Calculated properties

sodium telluride (Na6Te5) (space group R-3m, No. 166); r2SCAN; D_calc 3.56 g/cm^3; decomposition energy ΔEd (compound minus competing phases) 39 meV per atom; cohesive energy (E_coh) 2.52 eV/atom
intermetallic LaScZn2 (space group P4/mmm, No. 123), spin polarisation off; r2SCAN; D_calc 5.90 g/cm^3; cohesive energy (E_coh) 3.07 eV/atom; density of states at the Fermi level 1.041 per eV per atom
LiSr2NTe (space group P4/mmm, No. 123); HSE06; atomic volume 24 Å³/atom
Na3As-type trisodium phosphide; r2SCAN; formation energy per atom -0.5 eV/atom [measured: formation enthalpy = -32 kcal/mol (Na3As type)]
Ni4Ge3P9 (space group P1, No. 1), spin polarisation off; r2SCAN; formation energy per atom -0.3 eV/atom
intermetallic Mg4AgAu2Bi (space group P4/mmm, No. 123); r2SCAN; phonon-limited resistivity along the most conductive direction at room temperature 10.71 μΩ·cm; ρ_max/ρ_min over crystal directions 1.94; ρph(77 K) from Ziman's formula with r2SCAN 2.88 μΩ·cm; phonon-limited temperature coefficient of resistivity α (r2SCAN, 300 K) 0.34 % per K; electron transport lifetime τtr at room temperature (Drude model, r2SCAN) 7.5 fs; ħω_p (r²SCAN) 7.14 eV
RbGeF3 (space group P21/m); r2SCAN (remark: without LO-TO splitting); top zone-centre optical mode 566 cm-1
RbPtTl (space group P4/nmm); r2SCAN with the coupling to phonons; electronic heat capacity coefficient γel (r2SCAN functional) 2.91 mJ/(mol K²)
ThZnPN (space group R-3m, No. 166); PBEsol, of the electrons alone, at long wavelengths; refractive index 3.389; birefringence magnitude 0.028
lithium tin selenide (LiSn2Se3) (space group P-3m1, No. 164); r2SCAN+rVV10; D_calc 5.64 g/cm^3; decomposition energy ΔEd (compound minus competing phases) 48 meV per atom; cohesive energy (E_coh) 3.44 eV/atom; density of states at the Fermi level 0.47 per eV per atom
rubidium tetrafluoroaurate(III) (RbAuF4) (space group I4/mcm, No. 140); r2SCAN; atomic volume 19 Å³/atom [measured: volume = 18.86 Å³/atom (diffraction)]
(BF3)2(PF3) (space group P3m1); r2SCAN+rVV10; theoretical band gap 5.8 eV
intermetallic BaPdBi (space group P63/mmc, No. 194); r2SCAN+rVV10; net magnetization 0.0 Bohr magnetons per atom
CaPtP (space group P-6m2); r2SCAN, for the best-conducting or the mean polarisation; photon energy for an interband contribution of 1 to the imaginary permittivity (light polarized along the best-conducting direction or polarization-averaged) 0.94 eV
orthorhombic NiGe (space group Pnma); r2SCAN; D_calc 8.21 g/cm^3; decomposition energy ΔEd (compound minus competing phases) -38 meV per atom; cohesive energy (E_coh) 4.53 eV/atom; density of states at the Fermi level 0.28 per eV per atom
Zr2H2O3 (space group R-3m, No. 166); vdW-DF3-opt2; highest Γ-point phonon frequency without LO–TO splitting 1300 cm-1; position of the strongest Raman peak between 700 and 1400 cm⁻¹ 1300 cm-1
calcium ruthenium arsenide (CaRu2As2) (space group I4/mmm, No. 139); PBEsol; D_calc 7.36 g/cm^3; density of states at the Fermi level 0.30 per eV per atom
cesium bismuth selenide (Cs2BiSe6) (space group R-3, No. 148); r2SCAN+rVV10; width of the photon-energy range with indefinite permittivity 0.00 eV; C* 8; CIELAB L* 56; colour coordinate a* -7; b* color value (+ yellow, − blue) 4; lowest of the three principal plasma energies 1.96 eV
intermetallic Li2RuIn (space group F-43m, No. 216); r2SCAN; atomic volume 15 Å³/atom
In3I2Br (space group P-3m1, No. 164); r2SCAN+rVV10; D_calc 4.86 g/cm^3; decomposition energy ΔEd (compound minus competing phases) 66 meV per atom; cohesive energy (E_coh) 2.58 eV/atom
intermetallic PdAg (space group P4/nmm, No. 129); PBEsol; 300 K nanowire resistivity for a square cross section 8 nm on a side 11.5 μΩ·cm
Mg2NF (space group I41/amd, No. 141), gap: HSE06; the Bethe-Salpeter equation (on r2SCAN's bands); BSE-calculated electron–hole binding energy of the lowest-lying spin-singlet exciton 0.368 eV; E(first bright exciton) − E(S1) 0.000 meV; total oscillator strength density of the lowest-lying bright exciton 0.66 per nm³; polarization-maximized oscillator strength of the lowest bright excitonic transition 2.0 per nm³; ΔEST 50.6 meV
antimony chloride oxide (SbOCl) (space group Pnma, No. 62); r2SCAN+D4; atomic volume 23 Å³/atom [measured: SbOCl (P21/c): volume = 22.66 Å³/atom (diffraction)]
cesium thallium telluride (CsTlTe2) (space group I-4m2, No. 119); r2SCAN+rVV10 (remark: without LO-TO splitting); top zone-centre optical mode 140 cm-1